Measurements on C20H17ClN2O4 (P1) at ambient pressure find a volume of 10.29 Å³/atom (296 K, diffraction). With rVV10, we obtain for C20H17ClN2O4 [No. 1] (at 1.5 GPa) a mean atomic volume of 8.9 Å^3/atom.
Calculations on Ga4P3N [No. 221] with DFT-LDA yield a calculated band gap of 0.00 eV.
With DFT (PBEsol), we obtain for a free-standing 2D crystal of indium gallium telluride (In3GaTe4) (+1.5% uniaxial strain along a shortest lattice vector, other dimensions held) a calculated band gap of 1.28 eV.
With SevenNet-0 (machine-learned potential), we obtain for Sc3Au2Zn2In2 intermetallic [No. 8] a min. optical phonon freq. at Γ (imag. as negative) of 28.98 cm⁻¹.
Calculations on Cu2BiSbS2F4 [No. 38] with DFT (r2SCAN) yield an absorption edge at α = 10 μm⁻¹ of 2.663 eV, a R(589 nm) of 22.53 %, a n at 589 nm of 2.807, a k at 589 nm of 0.005, a n at 193 nm of 2.211 and a k at 193 nm of 1.570.
Experiment gives Ti3Al (P63/mmc) a density of 4.3 g/cm³ (stoichiometric binary). With DFT (r2SCAN), we obtain for Ti3Al intermetallic [No. 223] a mass density of 4.252 g/cc, a mean distance to the closest neighbouring atom of 2.629 Å, a unit cell dimension a of 5.108 Å and a mean Ti-site bond distance (CN = 14) of 2.968 Å.
With CHGNet 0.3.0 (machine-learned potential), we obtain for Fe2CoMn3 intermetallic [No. 10] a mean atomic volume of 10.6 Å^3/atom.
Calculations on C6H14O5 [No. 5] (at 4.5 GPa) with mBEEF (remark: doubtful) yield a conduction-band effective mass of 2.93 mₑ.